Calculated properties

With DFT-PBEsol, we obtain for ordered Mg0.5Zn0.5GeO3 (R3) a unit-cell edge length a of 4.971 angstrom, a lattice constant c of 13.83 angstrom, a density ρ of 5.571 g/cc, an average nearest-neighbor distance of 1.903 angstrom, a shortest Zn–neighbor distance in the first coordination shell of 1.990 angstrom and a longest Zn–X distance (X = first-shell neighbor) of 1.990 angstrom.
With PET-MAD-S 1.6 (machine-learned potential), we obtain for zinc-blende SiGe (F-43m) (+3.6% biaxial strain in the (110) plane, other dimensions held) a ΔE vs. the undeformed cell of 31.62 meV/atom and a mean biaxial stress (tension positive) of 6.032 GPa.
Calculations on GaMnPtRu (F-43m) with DFT-r2SCAN yield a magnetization M of 1.04 μB/atom.
With DFT-HSE06, we obtain for LiCa2LaTi4O12 (I4/mmm) (at 8 GPa) a computed direct gap Eg,dir of 3.530 eV.
With DFT (LDA), we obtain for a sheet of AsBiSe2Te (+2% equibiaxial in-plane strain) (remark: doubtful) an ionisation energy of 6.21 eV.
With DFT-PBE, we obtain for FGaH (F-43m) (at 12 GPa) an average volume per atom of 10.5 Å3/atom.
Calculations on A15 Ta3Ge (Pm-3n) with DFT-PBEsol yield a N(E) within ~0.2 eV of EF of 1.089 states/eV per atom.
Calculations on a sheet of ordered FeSe0.5Te0.5 with DFT (LDA) yield a computed E_gap of 0.00 eV.
Calculations on N2VZr (P4/mmm) with DFT-r2SCAN yield a N(E) within ~0.2 eV of EF of 0.410 states/eV per atom and a mean magnitude of the group velocity on the Fermi surface of 4.362 10⁵ m/s.
With DFT-PBEsol, we obtain for Mn6IrNiN2 (P4/mmm) (at 5 GPa) an average volume per atom of 9.9 Å3/atom.
Calculations on BiSn (Fm-3m) with optB86b-vdW yield a Poisson's ratio (Voigt–Reuss–Hill average) of 0.303, a polycrystalline longitudinal elastic wave velocity vl of 3.049 km/s, a transverse wave speed cT in a polycrystalline solid of 1.621 km/s and a Debye temperature ΘD from the average sound velocity of 170.8 K.
Experimentally, unstrained RbNiCl3 (P63/mmc) has a volume of 24.74 Å³/atom (diffraction). With PET-OMat-S+D3(BJ) (machine-learned potential), we obtain for hexagonal perovskite rubidium nickel chloride (-1% uniaxial strain parallel to [0001]) an average volume per atom of 23.9 Å3/atom.
When Bi0.5Y0.5VO4 (alloy, I41/amd) is measured, the band gap is 2.7 eV (diffuse reflectance onset). With mBJ, we obtain for YBiV2O8 (I-4m2) a computed E_gap of 3.29 eV.
Calculations on ordered Ba0.5Sr0.5TeO3 (Pm) with SevenNet-l3i5+D3(BJ) (machine-learned potential) yield a shear modulus (VRH average) of 21.74 GPa and an E_VRH of 56.49 GPa.
With Stillinger-Weber (force field), we obtain for a sheet of tungsten ditelluride (WTe2) (+3% uniaxial strain along the shortest lattice vector, other dimensions fixed) a ΔE vs. the undeformed cell of 8.628 meV/atom and a uniaxial stress as force per unit width (positive for tension) of 2.446 N/m.
Experimentally, NaNiO2 (C2/m) has a volume of 9.98 Å³/atom (diffraction). Calculations on O'3-NaNiO2 (C2/m) with DFT-PBE (remark: not the ground state) yield an average volume per atom of 10.2 Å3/atom.
With PET-MAD-S 1.6 (machine-learned potential), we obtain for CuSn4 (Ccce) (remark: doubtful: it relaxed to a cell whose proportions differ from the given one's by over 8%) a ΔEf of 0.11 eV/atom.
Calculations on SZO (SrZrO3) (Imma) with vdW-DF-cx yield a computed direct gap Eg,dir of 3.593 eV.
As measured, HgK4P2 (R-3m) has a volume of 35.78 Å³/atom (diffraction). With SevenNet-l3i5 (machine-learned potential), we obtain for HgK4P2 (R-3m) an average volume per atom of 36.6 Å3/atom.
With optB86b-vdW, we obtain for Nb4WCN4 (R3m) a N(E) within ~0.2 eV of EF of 0.439 states/eV per atom.
Calculations on ordered Sn0.5Si0.25Ge0.25O2 (Immm) with MACE-MPA-0 (machine-learned potential) yield an average volume per atom of 10.7 Å3/atom.
With PBE+U, we obtain for CrO6Sr2V (Fm-3m) a magnetization M of 0.00 μB/atom.
With DFT-r2SCAN, we obtain for ordered W0.5Mo0.5Te2 (P21/m) (remark: doubtful: it includes the strain energy of another functional's geometry) a ΔEf of -0.17 eV/atom.
Calculations on ordered TiSi0.5Ge0.5 (Pmma) (+4.5% biaxial (100) strain at constant perpendicular cell length) with DFT-PBEsol yield an average nearest-neighbor distance of 2.647 angstrom, a shortest Ge–neighbor distance in the first coordination shell of 2.648 angstrom and a longest Ge–X distance (X = first-shell neighbor) of 2.650 angstrom.
Calculations on Ba2TaRuO6 (P4/mmm) (-3% uniaxial strain along [100]) with DFT-r2SCAN yield a lattice constant c of 8.153 angstrom, a density ρ of 8.167 g/cc, an average nearest-neighbor distance of 2.138 angstrom, a shortest Ta–neighbor distance in the first coordination shell of 1.966 angstrom, a longest Ta–X distance (X = first-shell neighbor) of 2.061 angstrom and a mean transverse normal strain of 0.904 %.
With revTPSS, we obtain for Pb3Zn2S3Se2 (R3m) (remark: doubtful: it includes the strain energy of another functional's geometry) a ΔEf of -0.41 eV/atom.
With GFN1-xTB (tight binding), we obtain for ordered Ge0.1Si0.9 (R3m) an average volume per atom of 22.2 Å3/atom.
With HSE06@PBE, we obtain for GaP2Y (P-4m2) a computed direct gap Eg,dir of 1.357 eV.
As measured, FeO (Fm-3m) has an ordered moment of 4.03 μB (for Fe, for the composition Fe₀.₉₉O, at 8 K, by neutron diffraction, on a powder). Calculations on FeO (Fm-3m) with DFT-r2SCAN yield a N(E) within ~0.2 eV of EF of 0.588 states/eV per atom, a mean magnitude of the group velocity on the Fermi surface of 3.315 10⁵ m/s, a spin polarization near the Fermi level of -99.97 % and a max. atomic spin moment ms of 3.676 μB.
With DFT-PBE, we obtain for ordered Zr0.25Hf0.25Ti0.5O2 (P-1) (under biaxial strain of +1% in the (001) plane) a longest Ti–X distance (X = first-shell neighbor) of 2.062 angstrom and a relative change in the (001) interplanar spacing of -0.724 %.
Calculations on GeMo2Si5W (Cm) (-3.6% uniaxial strain parallel to [010]) with DFT-r2SCAN yield a unit-cell edge length a of 12.12 angstrom, a b lattice parameter of 4.401 angstrom, a lattice constant c of 4.578 angstrom, a density ρ of 8.152 g/cc, an average nearest-neighbor distance of 2.556 angstrom and a shortest Ge–neighbor distance in the first coordination shell of 2.586 angstrom.
With DFT-PBEsol, we obtain for ordered Sn0.5Si0.5O2 (Cmmm) (under biaxial strain of +1.2% in the (010) plane) a longest O–X distance (X = first-shell neighbor) of 2.278 angstrom and a relative change in the (010) interplanar spacing of -0.266 %.